Simulation summary

| Compound | Symmetry | Case | observed | Functional | Bulk modulus B [GPa] |
|---|---|---|---|---|---|
| TlBiS2 | C2/c | - | TlBiS2 (R-3m): bulk modulus = 37.6 GPa | r²SCAN+rVV10 | 27 |
| NdReB2O8 | P-1 | - | - | r²SCAN+rVV10 | 41 |
| MoRePt2 | Pmm2, no. 25 | - | - | r²SCAN | 322 |
| NiAl2 | P-62m, no. 189 | - | - | r²SCAN | 141 |
| Pt3Al2 | C2/m, no. 12 | - | - | GGA-PBE | 198 |
| KNaTe | Pnma | - | - | GGA-PBE | 17 |
| Th3P4-type La3Se4 | - | no spin | - | r²SCAN | 68 |
| Mo7B2C3 | C2/m, no. 12 | - | - | r²SCAN | 316 |
| Rb2SnTeO6 | P-31c, no. 163 | - | - | r²SCAN+rVV10 | 71 |
| Be2MnO4 | C2/m, no. 12 | - | - | r²SCAN+U | 188 |
| LaCdIn | P63/mmc, no. 194 | - | - | r²SCAN | 55 |
| LaOs2B2 | Fddd, no. 70 | - | - | GGA-PBE | 189 |
| Cu4CrBr7 | F-43m, no. 216 | - | - | r²SCAN+U | 38 |
| Au2InSn2 | P63mc, no. 186 | - | - | r²SCAN | 78 |
| Na3BeICl4 | P4/nmm, no. 129 | - | - | GGA-PBE | 19 |
| ordered Rb0.5Na0.5Li2Sb | R-3m, no. 166 | - | - | r²SCAN | 18 |
| Ti6InPb | Fm-3m, no. 225 | - | - | r²SCAN | 102 |
| TlSnSbSe3 | P63, no. 173 | - | - | r²SCAN+rVV10 | 26 |
| Pt5Al2Si | Pbam, no. 55 | - | - | GGA-PBE | 191 |
| Ni2PdO6 | P-31m, no. 162 | - | - | r²SCAN+rVV10 | 83 |
| GdPd8Bi | P4/m, no. 83 | - | - | r²SCAN | 143 |
| LaTiNbO6 | P312, no. 149 | - | - | r²SCAN | 148 |
| VCrB2 | Amm2, no. 38 | - | - | r²SCAN | 303 |
| Cs3ReO5 | Cmcm, no. 63 | - | - | r²SCAN+rVV10 | 36 |